Computed values

* lithium cuprate(001) surface [C2/m, monoclinic], Li-terminated, with O beneath, from the bulk band edges: r2SCAN ionization energy 3.1 eV
* ordered GeSe0.5S0.5(101) surface [P21/m, monoclinic], Ge-terminated, with Ge beneath, from the bulk band edges: r2SCAN+rVV10 ionization energy 5.0 eV [experimental value: GeSe0.5S0.5 (alloy, Pnma): ionisation energy = 5.6 eV (XPS)]
* AsTeSe(20-1) surface [C2/m, monoclinic], Se-terminated, with Te beneath, from the bulk band edges: r2SCAN+rVV10 ionization energy 4.6 eV
* Zn3MnSe4 (zinc manganese selenide) [I-42m, tetragonal], (110) surface, ZnMnSe2-terminated, with Zn2Se2 beneath, from the bulk band edges: HSE06 ionization energy 6.2 eV
* Mg3Nb6O11 (magnesium niobium oxide) [P-3m1, trigonal], (0001) surface, terminated by half a layer of Mg, with Mg and 3 O beneath, from the bulk band edges: HSE06 ionization energy 3.3 eV
* Sr3Cu2Fe2O5S2(101) surface [I4/mmm, tetragonal], terminated by half a layer of Sr, with O beneath, from the bulk band edges: HSE06 ionization energy 3.7 eV
* Sr2NiTeO6 [Fm-3m], (111) surface, ending in half a plane of Ni over SrO3, from the bulk band edges: r2SCAN+U ionization energy 5.2 eV
* calcite-type gallium borate(10-14) surface, O-terminated, with GaBO beneath, from the bulk band edges: r2SCAN ionization energy 8.5 eV